DFT results

Q: What does r²SCAN give for LaSc (P4/mmm)?
A: The volume is 30.9 Å³/atom.

Q: What does r²SCAN give for NiRuSi2Zr (No. 22)?
A: The volume is 14.5 Å³/atom.

Task: estimate the r2SCAN+D3(BJ) result for Sb8S6TeSe5 (Pm).
Answer: volume 26.5 Å³/atom

Q: What does PET-MAD-S 1.6 (machine-learned potential) give for C2InSbTi4 (No. 187)?
A: The volume is 15.0 Å³/atom.

Task: estimate the PBE result for Al4Sb2AsP (P-42m).
Answer: volume 26.0 Å³/atom

Task: estimate the PET-OMat-S (machine-learned potential) result for β-tin Si.
Answer: volume 15.3 Å³/atom
In the lab, Si (Fd-3m) shows a volume of 20.02 Å³/atom (298 K, diffraction).

Q: What does PBE give for TiBe (Imma)?
A: The volume is 12.7 Å³/atom.

Task: estimate the PBE+D3(BJ) result for Zr2Sn2SSe7 (Cm).
Answer: volume 24.8 Å³/atom

Q: What does PBE give for Al2InN3 (No. 164)?
A: The volume is 9.9 Å³/atom.

Q: What does PBE give for GeO4Ti (No. 65)?
A: The volume is 10.3 Å³/atom.

Q: What does MACE-MPA-0+D3(BJ) (machine-learned potential) give for TeSe3O12 (P-1)?
A: The volume is 10.9 Å³/atom.

Q: What does revPBE+D3 give for ordered Al1.5Ga0.5O3 (No. 8)?
A: The volume is 9.8 Å³/atom.

Q: What does MACE-MPA-0 (machine-learned potential) give for marcasite-type NiSb2?
A: The volume is 21.6 Å³/atom.
In the lab, it shows a volume of 20.95 Å³/atom (diffraction).

Task: estimate the MACE-MPA-0 (machine-learned potential) result for ordered Sr1.5Ca0.5ZnN2 (No. 38).
Answer: volume 18.7 Å³/atom

Task: estimate the MACE-MPA-0 (machine-learned potential) result for Si2CGe (P3m1) (remark: doubtful: it relaxed to a cell whose proportions differ from the given one's by over 8%).
Answer: volume 14.7 Å³/atom

Task: estimate the PET-OMat-S (machine-learned potential) result for AgCuMg (No. 74).
Answer: volume 17.0 Å³/atom